Simulation summary

According to HSE06-D3(BJ)//r²SCAN+rVV10, the reaction O-ZnCl* + H2O → O-Zn(OH)* + HCl (co-reactant's ligand exchange; following O-H* + ZnCl2 → O-ZnCl* + HCl; the grafted Zn is bonded to one O and one OH of the surface) on bixbyite In2O3(111) ALD starting surface with 3.4 bridging hydroxyls (OH) per nm² (surface cell area 1.78 nm²) (remark: not checked against measurements) has an adsorption energy before reaction (negative if bound) of -1.25 eV, a reaction energy ΔE, separated reactants → separated products of 1.30 eV and a ΔE_rxn from the separated reactants to the separated products, at the most favourable site found of 1.17 eV. At the HSE06 level, Mo interstitial migration in GaN (path: the lowest for long-range travel within one plane, charge +3) (remark: a change of spin could lower the barrier; the supercell may bias an open shell's anisotropy; a doubtful electronic state; not checked against measurements) shows a lowest principal value of the migration dipole tensor, P_saddle − ⟨P_ground⟩ with the ground state averaged over its orientations (positive when it dilates the lattice) of 2.1 eV, an intermediate principal value of the saddle-point elastic dipole tensor relative to the orientation-averaged ground state (positive = expansive) of 3.6 eV and a largest principal value of the saddle-point elastic dipole tensor relative to the orientationally averaged ground-state dipole tensor (positive for lattice expansion) of 9.6 eV. According to RPBE on r²SCAN geometries, Ni2Si (Pnma, No. 62) has a formation energy of -0.51 eV per atom. Experiment gives it a formation enthalpy of -141 kJ/mol (thermochemical value of Oelsen and Samson-Himmelstjerna). At the DD-r²SCAN level, the point defect La_Hf in HfZrO4 (Pc, No. 7) (net spin moment: 1 μB for charge 0, 0 μB for charge -1) (remark: the same atoms are lower as another defect; such values missed their lab check) shows an effective phonon energy at charge 0, 0/-1 configuration coordinate of 28 meV, a Franck–Condon shift d_FC in charge state -1, from the geometry of charge state 0 of 1.44 eV, a Huang–Rhys factor in charge state -1, starting from the geometry of charge state 0 of 42, an effective phonon energy at charge -1, 0/-1 configuration coordinate of 30 meV and an emission linewidth at 0 K for electron capture by the 0 charge state of 0.59 eV. According to RPA@PBEsol//r²SCAN+rVV10, the reaction N(surface) + 3 HF(g) → 3 F(surface) + NH3(g) on AlN(0001) with a 3:4 F:top-layer Al ratio, after substitution of 4.0 N nm⁻² by 3 F apiece (surface unit cell of 1.00 nm²) (remark: not checked against measurements; a rebuilt layer, which a real surface needn't reach; the polar slab has an unscreened field) has an average reaction energy from zero to this coverage of -4.26 eV. At the r²SCAN-D4/SMD//B3LYP-D4 with 12 explicit outer waters level, the formation of neutral [La(C6H4O2)(OH)(H2O)4] plus H2O and H⁺ from the [La(C6H4O2)(H2O)6]⁺ cation in water (ligand, in any protonation state: catecholate) (remark: the same calculation in ωB97M-V/SMD missed its lab check; the method's mean absolute error on like measurements is 2.6 log units) shows an acidity constant pK_a at 25 °C of 9.5. At the ωB97M-V//ωB97X-D3(BJ) level, the gas-phase protolysis of the vanadium complex V(N(CH3)2)4 by HCOOH to give V(N(CH3)2)3(HCOO) + HN(CH3)2 (remark: this method missed its lab check on activation energies) shows an enthalpy barrier at 298 K with respect to the free reactants on the doublet potential energy surface of -33.6 kJ mol⁻¹. According to PBEsol, wurtzite-structure ZnS with 41.7% of its cation sites occupied by Cd (unstressed, disorder represented by a single Zn28Cd20S48 quasirandom cell) (remark: not checked against measurements) has an ε_⊥(0) relative to c at fixed strain of 9.14, a static dielectric constant parallel to c at constant strain, ε_∥^S of 9.70, an ordinary component of the high-frequency dielectric tensor, E ⊥ c of 6.12 and an ε_zz^∞ (z ∥ c) of 6.25. At the r²SCAN level, interstitially incorporated Y in amorphous TaB2 (starting positions at the largest voids, after relaxation, mean over sites) (remark: a learned potential made the glass) shows a Bader charge of Y at its equilibrium site of 1.63 e, a QTAIM atomic volume of Y at the equilibrium position of 12.5 Å^3, an Y magnetic moment at the energy minimum of 0 μ_B and a separation of the yttrium atom from its closest neighbor in the relaxed state of 2.42 Å. According to r²SCAN+rVV10, the reaction GeH4(g) + H* → GeH3* + H2(g) (exchange with a surface group; the molecule's H atom bonds to the surface group's H atom, and the rest of the molecule stays on the surface) at a surface N atom on InN(000-1):H (H coverage of 3/4 monolayer, surface supercell of 1.30 nm²) (remark: not checked against measurements) has an adsorption energy before reaction (negative if bound) of -0.31 eV, a reaction energy ΔE, separated reactants → separated products of 0.14 eV, an E_rxn with the gaseous product still adsorbed, relative to the separated reactants of 0.04 eV and a desorption energy of the volatile product of 0.11 eV. According to HSE06 ΔSCF on r²SCAN+rVV10 geometries, a surface Hf atom (bonded to 6 O; 1.7 Å below the adsorbate-free surface's top heavy atom) beside adsorbed atomic O on monoclinic HfO2(001) after amination, with bridge-bonded NH2 at 3.8 nm⁻² and bridge-bonded OH at 3.8 nm⁻² (adsorbed at an areal density of 0.95/nm²) (remark: its lab check passed, but had no case like this; the surface is metastable, as it has a lower form; at best metastable, as a reacted form is lower; a bond of the surface opens; less sure for a transition metal in a compound) has a Hf 4f7/2 core-level shift with respect to the substrate line of 0.12 eV. According to r²SCAN, 4H-SiC (P63mc) with a substitutional Pb concentration of 1.3×10²¹/cm³ (2.78% of Si lattice sites) (neutral-dopant supercell, h-site adjacent to 4 C atoms, cell held at the pristine r2SCAN lattice, point symmetry 3m at the site) (remark: not checked against measurements; another form is close in energy, and other methods may prefer it) has a stress-free strain along c of 0.573 %, a lattice strain ε_⊥c for an unconstrained cell of 0.572 %, a doping-induced linear strain coefficient β (ε = βN) of 4.26 Å^3 and a computed ΔE_g from dopant-induced strain only of 0.001 eV. At the binary-encounter-Bethe (BEB) theory on G0W0 levels//ωB97X-D3(BJ) level, gaseous GeH3(iBu) (name: isobutylgermane) (remark: not checked against measurements) shows an electron-impact total ionization cross section (TICS) at 12 eV of 0.242 Å², an electron-impact total ionization cross section (TICS) at 15 eV of 2.16 Å², an electron-impact total ionization cross section (TICS) at 20 eV of 6.14 Å², an electron-impact total ionization cross section (TICS) at 30 eV of 11.8 Å², an electron-impact total ionization cross section (TICS) at 50 eV of 15.9 Å² and an electron-impact total ionization cross section (TICS) at 70 eV of 16.5 Å². At the r²SCAN+rVV10 level, the etch step (*Si)2(*SiH)SiH + H2O2(g) → (*Si)(*SiH)SiH(OH) + *Si(OH) (H2O2 breaking the Si-Si back bond; biaxially strained by -2%) on (2×1) Si(100) with one hydrogen atom chemisorbed on each atom of the surface dimers (1.14 nm² supercell) shows a minimum of the two new Si-O bond lengths in the product of 1.68 Å and a newly formed Si-O bond distance in the relaxed product, longer of two of 1.71 Å. At the ωB97M-V/SMD//B3LYP-D4 level, Si-O bond breaking by HF in the water-solvated Si(CH3)(OH)2-OSiH3 cluster model of a low-permittivity organosilicate (1 further explicit water, etchant at 1 mol/L, associative path) (remark: this method missed its lab check) shows a free energy of the pre-reaction complex with respect to the isolated reactants at 25 °C of 20.2 kJ mol⁻¹, a Gibbs free energy of the first transition state (Si-F bond formation and 2 H transfers) relative to the separated reactants at 25 °C of 86.2 kJ mol⁻¹, a free energy of the adduct intermediate relative to the isolated reactants at 25 °C of 56.9 kJ mol⁻¹, a G_rel of the second TS (Si–O bond rupture with 2 H transfers, 25 °C, isolated reactants = 0) of 79.2 kJ mol⁻¹ and a product-complex free energy at 25 °C, referenced to the free reactants of 4.8 kJ mol⁻¹. According to HSE06-D3(BJ)//r²SCAN+rVV10, the reaction O-H* + O-SiHCl2* → (O)2SiHCl* + HCl (later ligand exchange; following O-H* + SiHCl3 → O-SiHCl2* + HCl; the grafted Si is bonded to one O of the surface) on hydroxylated (0001) surface of α-Al2O3 with a bridging OH density of 15.3 nm⁻² (surface cell area 1.37 nm²) (remark: not checked against measurements) has a reaction energy to separated products at the most favourable site found of 0.50 eV.